DFT results

formula  symmetry  lab value  theory  result
TaPt3  P21/m  -  PBE0  unit-cell parameter a 4.890 Å; cell parameter along the b axis 5.548 Å; c 9.300 Å; crystallographic angle β 100.76 °
defect chalcopyrite ZnIn2Te4  -  a = 6.122, c = 12.24 Å (defect chalcopyrite, 298 K)  r2SCAN0  unit-cell parameter a 6.186 Å; c 12.422 Å
Nd3Ga3Ge2O10S3  P-62c  a = 10.016, c = 7.337 Å (hexagonal, single crystal)  revPBE+D3  unit-cell parameter a 10.082 Å; c 7.344 Å
Mn2Al3Si3O11(OH)3  P21/m  -  BLYP  unit-cell parameter a 8.848 Å; cell parameter along the b axis 5.858 Å; c 9.879 Å; crystallographic angle β 109.69 °
rock-salt LaN  Fm-3m  a = 5.3 Å (NaCl type)  PBE+D3  unit-cell parameter a 5.269 Å
ScNi  Pm-3m  a = 3.171 Å (CsCl type)  rev-vdW-DF2  unit-cell parameter a 3.142 Å
CsCu2I3  Cmcm  a = 10.548, b = 13.172, c = 6.097 Å (diffraction, on the paper's own axes)  optB88-vdW  unit-cell parameter a 9.999 Å; cell parameter along the b axis 13.168 Å; c 6.351 Å
Ti4O7  P-1  a = 5.593 Å (X-ray diffraction, on the paper's own axes)  B3LYP  unit-cell parameter a 5.641 Å; cell parameter along the b axis 7.037 Å; c 7.136 Å; α 64.32 °; crystallographic angle β 71.48 °; unit cell angle ∠(a, b) 75.49 °